revPBE0 gives FeBi$_{2}$F$_{8}$ [#12] a net magnetization of 0.36 Bohr magnetons per atom.
HSE06 gives the (001) surface of Ta$_{5}$Ru$_{6}$Cu [#71] (13.1 Å film) a work function of 4.94 eV.
r2SCAN predicts that Sn$_\text{In}$ in WPt$_{6}$In [#123] (1 in 4) has an a of 3.965 Å, a unit-cell parameter c of 8.035 Å, an average nearest-neighbor distance at the 12-coordinate dopant site of 2.865 Å and a change in cell volume per atom of 0.159 %.
SCAN gives Cs3RbPb4Br12 [Im-3m] a hole eff. mass (directional harmonic avg.) of 0.177 m_e.
LDA gives the (110) surface of VNi$_{2}$Ga [#123] (3.7 Å film) a near-Fermi-level density of states (DOS, window half-width ≈ 0.2 eV) of 1.150 states/eV per atom.
PBEsol gives a freestanding sheet of Ta$_{2}$CrS$_{5}$Se [#8] (1 layer) (remark: doubtful) a work function of 5.88 eV.
MACE-MPA-0 (machine-learned potential) gives Ta substituting for Hf in HfCo2Al [Fm-3m] (1 in 8) a substitutional energy of 0.32 eV.
r2SCAN+SOC predicts that neutral Ti$_\text{Ge}$ in Ti$_{6}$Ge$_{2}$Si [#157] (54-atom cell, from the pure elements) (remark: doubtful: it includes the strain energy of another functional's geometry) has an E$_{f}$ of 3.31 eV.
PET-OMat-S (machine-learned potential) gives the (100) surface of CuZn$_{3}$Ga [#63] (6.4 Å film) an E$_{surf}$ of 0.72 J/m2.
r2SCAN gives Bi3SbTe2 [C2/c] (remark: doubtful: it relaxed to a cell whose proportions differ from the given one's by over 8%) a ΔH$_{f}$ of -0.04 eV/atom.
r2SCAN predicts that Al$_{2}$MoO$_{6}$ [#136] has a calculated minimum direct energy gap of 1.193 eV.
PBEsol predicts that Na substituting for Ir in Ca5Ir3O12 [P-62m] (1 in 6) has a substitutional energy of 1.50 eV.
HSE06 predicts that CaCrF$_{6}$ [#148] (remark: doubtful) has a calculated largest eigenvalue gap in the neighborhood of the Fermi level of 3.221 eV.
TASK predicts that a freestanding sheet of ZrSSe [#31] (2 layers) has a calculated VBM–CBM gap of 1.50 eV. In experiments on ZrSSe (P-3m1), the band gap is 1.46 eV (single crystal, n-type, approximate).
HSE06 predicts that neutral Al$_\text{Ag}$ (next to 6 Ag, 1 Al and 7 Mg) in Mg$_{3}$Ag$_{4}$Al [#166] (32-atom cell) has a near-Fermi-level density of states (DOS, window half-width ≈ 0.4 eV) of 0.212 states/eV per atom.
PET-OMat-S (machine-learned potential) gives the (10$\bar{1}$1) surface of Fe$_{2}$Ir$_{3}$ [#166] (6.9 Å film) an E$_{surf}$ of 2.52 J/m2.
r2SCAN+rVV10 predicts that Ni$_{2}$B [#225] has a cell volume per atom of 9.2 Å^3/atom. Measurements on Ni2B (I4/mcm) find a volume of 8.82 Å³/atom (diffraction).
HSE06 predicts that a (010) film of Co5NiGa6 (about 12 Å thick ({110} on the underlying cubic axes), with Fe for the outermost Co) has a calculated VBM–CBM gap of 0.00 eV.
LDA gives the (110) surface of Au$_{5}$Ag$_{4}$Al [#123] (6.2 Å film) (remark: doubtful: it includes the strain energy of another functional's geometry) an E$_{surf}$ of 1.52 J/m2.
PBEsol gives the (10-10) surface of Sr2PtIn6 [P-3m1] (17.1 Å film) (remark: doubtful) a near-Fermi-level density of states (DOS, window half-width ≈ 0.2 eV) of 0.554 states/eV per atom.
HISS predicts that In$_\text{Al}$ in BaCaCuAl [#160] (1 in 7) has a near-Fermi-level density of states (DOS, window half-width ≈ 0.4 eV) of 0.727 states/eV per atom.
r2SCAN gives TaNb5Mo6 [C2/m] a near-Fermi-level density of states (DOS, window half-width ≈ 0.4 eV) of 0.690 states/eV per atom.
BEEF-vdW predicts that Ni$_\text{Cu}$ in SrYCuSeTe$_{2}$ [#63] (1 in 6) has a M$_{tot}$ per cell of 1 Bohr magnetons and a maximum site-projected spin moment of 0.606 Bohr magnetons.
PET-OMat-S (machine-learned potential) predicts that Ca$_\text{Yb}$ in MgYbGa$_{4}$ [#187] (1 in 6) has a substitutional energy of 0.09 eV.